Y2Os3Al in R-3m by r2SCAN => E_form -0.41 eV per atom
nickel copper telluride Ni5CuTe2 in I4/mmm by PBE => E_form -0.06 eV per atom
cesium hexafluorotitanate in P-3m1 by HSE06 => E_form -3.42 eV per atom
ordered Cs0.5Rb0.5SrBr3 in R32 by r2SCAN => E_form -2.26 eV per atom
K2InCl4F in P4/mmm by r2SCAN+rVV10 => E_form -2.16 eV per atom
thallium gold sulfide TlAuS2 in P4/mbm by r2SCAN => E_form -0.25 eV per atom
lanthanum yttrium nickel carbide LaYNi2C4 in Amm2 by r2SCAN => E_form -0.40 eV per atom
FeCl4 in I-42m by r2SCAN+U+rVV10 => E_form -0.65 eV per atom
ZrGeTe in P4/nmm by r2SCAN+rVV10 => E_form -0.92 eV per atom
intermetallic CuAuSn in I4/mmm by r2SCAN => E_form -0.06 eV per atom
RbICl in P-1 by PBE => E_form -1.29 eV per atom
lanthanum magnesium nickel oxide La2MgNiO6 in P21/c by PBE => E_form -2.51 eV per atom
Na2Fe2MoO5 in P-1 by r2SCAN+U => E_form -1.76 eV per atom
Tl2SiTeO6 in P-31c by r2SCAN+rVV10 => E_form -1.62 eV per atom
α-molybdenum disilicide by r2SCAN => E_form -0.47 eV per atom; vs measured: formation enthalpy -131 kJ/mol (298 K, thermochemical tables)
barium chromium osmium oxide Ba2CrOsO6 in R3m by r2SCAN => E_form -2.39 eV per atom
sodium nickel oxide Na2NiO2 in Cmc21, spin polarisation off by r2SCAN+rVV10 => E_form -1.41 eV per atom
Nb3F14 in C2/m by r2SCAN => E_form -3.31 eV per atom
Sc3Ni3Al4 in Im-3m by r2SCAN => E_form -0.46 eV per atom
manganese fluoride Mn2F5 in P-1 by r2SCAN+U+rVV10 => E_form -2.84 eV per atom
potassium barium iridium phosphide KBaIrP2 in Cmcm by PBE => E_form -0.61 eV per atom
lithium lutetium zinc arsenide LiLuZnAs2 in P3m1 by r2SCAN+rVV10 => E_form -1.01 eV per atom
LuOF in R-3m by HSE06+D3 => E_form -3.92 eV per atom
SmMnCoSiC in C2/m by r2SCAN => E_form -0.50 eV per atom
SrMgF4 in Cmc21 by HSE06 => E_form -3.86 eV per atom
Sc3Cr3S7 in R3 by r2SCAN => E_form -1.55 eV per atom
Sr2MnOsO6 in P4/m by r2SCAN => E_form -2.31 eV per atom
intermetallic Y2Mn3Fe in C2/m by PBE => E_form 0.06 eV per atom
K2CuBr2Cl2 in Cmmm by r2SCAN+rVV10 => E_form -1.48 eV per atom
barium strontium molybdenum oxide Ba2SrMoO6 in I4/m by r2SCAN => E_form -2.87 eV per atom
lithium magnesium aluminum arsenide LiMgAlAs2 in P3m1 by r2SCAN => E_form -0.69 eV per atom
Aurivillius-phase barium bismuth tantalate in I4/mmm by HSE06 => E_form -2.37 eV per atom